| compound | symmetry | experimental value | theory | remark | formation energy from the elements [eV/atom] |
|---|---|---|---|---|---|
| silver radium rhenium oxide AgRa2ReO6 | Fm-3m | - | PBEsol | - | -1.99 |
| LiBa3SrBi3O12 | R-3m | - | MACE-MPA-0+D3(BJ) (machine-learned potential) | - | -2.02 |
| Al3Ga2N3As2 | C2 | - | r²SCAN+D3(BJ) | doubtful: it includes the strain energy of another functional's geometry | -0.68 |
| HfTiSi2O8 | Imm2 | - | SCAN | - | -3.16 |
| Tl2PtCl5Br | I4mm | - | MACE-MPA-0 (machine-learned potential) | - | -0.89 |
| YZn3 | Pnma | formation enthalpy = -158.2 kJ/mol (powder, 298 K, zinc vapour pressure by dew point) | r2SCAN | - | -0.41 |
| yttrium copper oxide Y2Cu2O5 | C2/m | Y2Cu2O5 (Pna21): formation enthalpy = -2210 kJ/mol (powder, 298.15 K) | HSE06 | doubtful: it includes the strain energy of another functional's geometry | -2.20 |
| FeRu2Sn3 intermetallic | Imma | - | r2SCAN | doubtful: it includes the strain energy of another functional's geometry | -0.10 |
| Sr3Mg3CdLa intermetallic | I4mm | - | OFR2 | doubtful: it includes the strain energy of another functional's geometry | -0.12 |
| Co2Ni4Cu3Pt | C2 | - | PET-OMat-S (machine-learned potential) | - | 0.01 |
| Y3RhNi intermetallic | P2_1/m | - | PBEsol | - | -0.50 |
| Hf3Ta2S2Se8 | Cm | - | SG4 | doubtful: it includes the strain energy of another functional's geometry | -1.14 |
| zirconium platinum silicide ZrPtSi | Pnma | - | LDA | doubtful: it includes the strain energy of another functional's geometry | -1.22 |
| TaMoRuCo2Rh3 | Pm | - | LDA | doubtful: it includes the strain energy of another functional's geometry | -0.28 |
| Ca2LaGa6 intermetallic | P6/mmm | - | HSE06 | doubtful: it includes the strain energy of another functional's geometry | -0.60 |
| magnesium lanthanum tin oxide MgLa2SnO6 | R-3 | - | optB88-vdW | doubtful: it includes the strain energy of another functional's geometry | -3.04 |